Simulation summary

crystal	symmetry	case	functional	remark	result	lab value
trigonal selenium	#154	-	DFT (PBEsol)	-	static ε<sub>r</sub> 28.0	static permittivity = 8.5 (trigonal)
AlB2-type terbium diboride	-	-	vdW-DF-cx	-	V/N 12.1 Å³/atom	volume = 12.20 Å³/atom (diffraction)
BiRbGeS<sub>4</sub>	#14	-	HSE06 hybrid DFT	-	heat of formation -0.70 eV/atom	-
KZn4(BO3)3	P2/c, #13	-	RPBE	-	unit-cell edge length a 7.124 angstrom; lattice parameter b 5.093 angstrom; cell parameter along the c axis 13.045 angstrom; lattice angle β 94.67 °	-
europium titanate	#221	-	optB86b-vdW	-	elastic stiffness constant C<sub>33</sub> 354 GPa; elastic stiffness constant C<sub>44</sub> 96.1 GPa; elastic stiffness constant C<sub>66</sub> 96.1 GPa	C44 = 116.3 GPa (cubic perovskite, single crystal, 288 K, resonant ultrasound spectroscopy)
defect chalcopyrite mercury thiogallate	#82	-	HSE06 hybrid DFT	-	cell parameter along the c axis 10.333 angstrom	a = 5.511, c = 10.239 Å (CdGa2S4 type)
AlB2-type scandium diboride	#191	-	DFT-LDA	-	unit-cell edge length a 3.099 angstrom; cell parameter along the c axis 3.456 angstrom	a = 3.146, c = 3.518 Å (hexagonal)
Fe<sub>4</sub>O<sub>5</sub>	#63	-	BLYP	-	V/N 10.3 Å³/atom	volume = 9.94 Å³/atom (diffraction)
A15 V<sub>3</sub>Ge	-	-	rVV10	-	V/N 13.7 Å³/atom	volume = 13.69 Å³/atom (diffraction)
Al<sub>4</sub>BaSe<sub>7</sub>	#7	-	PBE0	-	V/N 26.9 Å³/atom	volume = 25.32 Å³/atom (93 K, diffraction)
Ag2CrO4	Pnma	-	vdW-DF-cx	-	V/N 13.5 Å³/atom	volume = 13.99 Å³/atom (diffraction)
β-FeSe	P4/nmm	-	OFR2	-	V/N 20.9 Å³/atom	volume = 19.65 Å³/atom (293 K, diffraction)
cubic sodium sulfide	-	-	vdW-DF3-opt2	-	unit-cell edge length a 6.498 angstrom	a = 6.539 Å (antifluorite)
rutile titanium dioxide	-	-	PBE+D3	-	ε<sub>inf</sub> 7.83	electronic permittivity = 7.37 (rutile, weighted mean over directions)
Heusler SnZrPd<sub>2</sub>	-	-	OFR2	-	V/N 17.6 Å³/atom	-
L12 Cu<sub>3</sub>Pt	-	-	DFT (PBEsol)	-	unit-cell edge length a 3.669 angstrom	a = 3.717 Å (cubic)
perovskite potassium zinc fluoride	#221	-	SCAN	-	V/N 13.1 Å³/atom	volume = 13.29 Å³/atom (diffraction)
rock-salt lithium bromide	-	-	vdW-DF2	-	B<sub>0</sub> 26 GPa	bulk modulus = 23.8 GPa (NaCl structure, 298 K, adiabatic)
NiLuSi<sub>3</sub>	#65	-	DFT (PBE)	-	heat of formation -0.65 eV/atom	-
beta-lithium aluminide	-	-	rev-vdW-DF2	-	unit-cell edge length a 6.343 angstrom	a = 6.376 Å
vacancy-ordered double perovskite rubidium hexabromostannate	#225	geometry from r2SCAN plus rVV10 nonlocal correlation	QSGW	-	calculated band gap 4.26 eV	-
KBiSe2	R-3m	-	PBE+D3	-	heat of formation -0.83 eV/atom	-
beta-HfB<sub>2</sub>O<sub>5</sub>	-	-	SCAN	-	V/N 8.4 Å³/atom	-
cubic perovskite strontium titanate	-	-	vdW-DF2	the highest polar mode's	TO phonon wavenumber at the Brillouin zone centre 502 cm^-1	-